Compound  Symmetry  measured  Method  Remark  Calculated band-gap energy [eV]
lithium hexafluorohafnate  P-31m  -  r²SCAN  -  8.30
germanium(II) sulfide  P1  GeS (orthorhombic, Pnma): band gap = 1.65 eV (direct)  r2SCAN+D4  -  1.11
AgBa2O2I  R-3m  -  HSE06  -  3.85
lutetium tin selenide (Lu₂SnSe₄)  Fd-3m  -  r2SCAN+rVV10  -  1.41
NdPO4  C222  -  PBEsol  4f levels left out  5.26
BaGa2Te4  P4/nbm  -  r2SCAN+rVV10  -  0.78
KAuGe  P63/mmc  -  PBE  -  0.00
Y2Ti5AlSi2  I4/mmm  -  r²SCAN  -  0.00
LuYO2Br2  Pmma  -  r²SCAN  -  4.98
palladium silver hydride (PdAgH)  P4/mmm  -  r²SCAN  -  0.00
sodium mercury oxide (Na₂HgO₂)  I4/mmm  -  HSE06  -  2.90
full-Heusler Ru₂TiSi  -  band gap = 0.24 eV (polycrystal)  r²SCAN  -  0.11